First-principles data

crystal; symmetry; system; theory; result; observed
Cr2NiCu; P4/mmm; on the lattice of Cr2PtCu; PBEsol; "electronic DOS in a window of about ±0.4 eV centered on the Fermi energy 1.201 states/eV per atom; maximum atom-resolved spin moment 2.148 μ_B"; -
Ba₃Bi₂; R-3c; -; PBEsol; bulk modulus B0 21 GPa; -
ordered GaSn₀.₅Ge₀.₅SbTe₄; Pm; -; r²SCAN+rVV10; volume 30 Å3/atom; -
Sr4Mg4SnSb3; Pm; -; PBEsol; formation energy -0.7 eV per atom; -
ordered In₀.₅Ga₀.₅S₀.₂₅Se₀.₇₅; Pm; -; r²SCAN+rVV10; effective mass of electrons 0.18 mₑ; -
C₂Hf₂NTa; Imm2; -; HSE06; volume 12 Å3/atom; -
NiO₃Ti; Pnma; -; r2SCAN; magnetization M 0.4 μB per atom; NiO3Ti (R-3): saturation moment per atom = 0.446 μB (in a saturating field, 1.5 K, pulsed-field magnetisation)
AlGaHgSe₃Te; P1; -; HSE06; theoretical bandgap energy 2.0 eV; -
Ca₄O₁₀Zr₃; I4/mmm; -; PBEsol; volume 14 Å3/atom; -
Ge₂Pd₂Y; I4/mmm; -; AM05; electronic DOS in a window of about ±0.2 eV centered on the Fermi energy 0.508 states/eV per atom; -
AuCuY₄Zn₂; Pmm2; -; HSE06; electronic DOS in a window of about ±0.2 eV centered on the Fermi energy 0.488 states/eV per atom; -
K₂NaO₉Ta₃; P-3m1; -; HSE06; volume 13 Å3/atom; -
BeHg4Te5; I-4; +0.8% biaxial strain in the (001) plane; optPBE-vdW; "strain energy Es 0.481 meV per atom; mean in-plane stress σ∥ (positive = tensile) 0.282 GPa"; -
ordered Sc₂S₀.₅Se₀.₅Te₂; R3m; -; r²SCAN+rVV10; formation energy -1.6 eV per atom; -
GeS₂Sc₂Te₂; Imm2; [010] axis strained uniaxially by -0.75%; r2SCAN; "strain energy Es 0.621 meV per atom; uniaxial stress (tension positive) -1.068 GPa"; -
Pt₂SSe₅Ti; P3m1; (0001) in-plane biaxial strain of +1%; rev-vdW-DF2; volume 21 Å3/atom; -